First-principles data

A two-dimensional (2D) nanosheet of α-SnSe (4 layers) was studied in HSE06@PBE (remark: doubtful: the step to a band edge, which was taken from another method's bands, may not hold here), where its conduction band minimum below the vacuum level equals 3.4 eV. Experimentally, SnSe (orthorhombic (GeS-type, Pnma)) has an electron affinity of 4.03 eV ((100) face, photoemission plus optical absorption).
The (010) surface of KYAl8 (space group C2/m) (4.3 Å film) was studied in DFT-LDA, where its DOS within ~0.2 eV of E_F equals 0.595 states/eV per atom.
the (11-20) SiSn surface (space group P3m1) (6.4 Å film, hydrogen-capped) was studied in DFT-LDA (remark: doubtful: it includes the strain energy of another functional's geometry), where its surface energy referenced to the bulk and molecular H2 equals -0.002 J/m2.
HfSi4C5 (space group I-4) was studied in SevenNet-0 (machine-learned potential), where its average volume per atom equals 11 Å³ per atom.
A (10-10)-oriented film of gallium nitride GaN (about 8 Å thick, with B for the outermost Ga) was studied in DFT (PBEsol), where its conduction band minimum below the vacuum level equals 3.9 eV.
Within revTPSS, B2 ZnTi (space group Pm-3m) (remark: doubtful: it includes the strain energy of another functional's geometry) is found to have an E_form of -0.2 eV/atom.
Within DFT (PBEsol), the rubidium zirconium iron arsenide RbZrFeAs2 (space group I-4m2) is found to have a magnetization M of 0.6 μB per atom.
Within DFT-LDA, the (110) surface of barium silver antimonide Ba2AgSb (space group Fm-3m) (11.6 Å film) is found to have an ionisation energy of 3.0 eV.
the (10-10) wurtzite InAs surface (14.9 Å film) was studied in PBE+D3(BJ), where its ionisation energy equals 4.8 eV. When InAs (F-43m) is measured, the ionisation energy is 5.3 eV (photoemission threshold).
Within DFT (PBEsol), the (110) surface of TiTaGe2Si2 (space group F222) (6.3 Å film) is found to have a workfunction of 4.7 eV.
Fe2GeSi (space group P-6m2) was studied in r2SCAN meta-GGA, where its magnetization M equals 0.9 μB per atom. As measured, FeSi0.5Ge0.5 (alloy, cubic FeSi type, P213) has a saturation moment per atom of 0.1 μB (polycrystal, 5 K, spontaneous moment, SQUID magnetometry).
the Nb-W compound NbW (space group Cmmm) was studied in DFT (PBEsol), where its a-axis lattice constant equals 3.195 Å, its lattice parameter b equals 4.524 Å, its cell parameter along the c axis equals 4.537 Å, its density equals 14.02 g/cc, its average nearest-neighbor distance ⟨d_NN⟩ equals 2.769 Å and its shortest interatomic distance equals 2.769 Å.
Within DFT-LDA, Bi2MnS2Te2 (space group R3m) (remark: doubtful) is found to have an electron effective mass of 0.51 m0.
Within PBE+D3(BJ), the (001) surface of stishovite (SiO2) (space group P42/mnm) (5.3 Å film) is found to have an ionisation energy of 7.9 eV. Experiment gives SiO2 (amorphous) an ionisation energy of 9.4 eV.
A two-dimensional (2D) nanosheet of hexagonal GaTe (space group P63/mmc) (3 layers) was studied in PBE+D3(BJ), where its calculated smallest valence-to-conduction band gap at the same k-point equals 1.027 eV. Measurements on GaTe (P63/mmc) find a smallest direct gap of 1.45 eV (film, optical transmission).
The (11-20) surface of scandium gallium oxide ScGaO3 (space group R-3) (7.8 Å film) was studied in DFT-LDA, where its ionisation energy equals 6.9 eV.
beta-H2CoO2 was studied in r2SCAN meta-GGA, where its calculated energy band gap equals 0.0 eV.
A sheet of Sb2Se3 (space group Pnma) (2 layers) was studied in PBE+D3(BJ), where its ionisation energy equals 5.0 eV. In experiments on Sb2Se3 (orthorhombic, Pbnm setting, Pnma), the ionisation energy is 5.13 eV ((100) face, XPS valence band edge and secondary electron cut-off).
Within SevenNet-0 (machine-learned potential), the (11-20) α-Bi surface (4.6 Å film) is found to have an E_surf of 0.2 J/m2. Experiment gives Bi (phase not stated) a mean surface energy of 0.55 J/m² (523 K, approximate value).
zinc-blende AlP was studied in PBE+D3(BJ), where its average volume per atom equals 20 Å³ per atom.
The (010) surface of hafnium titanium niobium nitride HfTiNbN3 (space group Imm2) (8.7 Å film) was studied in DFT (PBEsol), where its average nearest-neighbor distance ⟨d_NN⟩ equals 2.125 Å, its vertical distance between the film's topmost and bottommost nuclei equals 6.833 Å and its shortest interatomic distance equals 2.081 Å.
Within r2SCAN meta-GGA, the (101) surface of copper oxide CuO (space group P42/mmc) (10.1 Å film) is found to have a workfunction of 5.5 eV. As measured, CuO (tenorite, C2/c) has a work function of 5.3 eV.
Within HSE06 hybrid DFT, a two-dimensional (2D) nanosheet of chromium bromide CrBr3 (space group R-3) (1 layer) is found to have a calculated energy band gap of 3.1 eV. Experimentally, bulk CrBr3 (R-3) has an optical gap of 1.48 eV (1.6 K, photoluminescence).
Within revPBE, the (001) surface of tantalum silicide TaSi2 (space group I4/mmm) (12.2 Å film) (remark: doubtful: it includes the strain energy of another functional's geometry) is found to have an E_surf of 1.9 J/m2.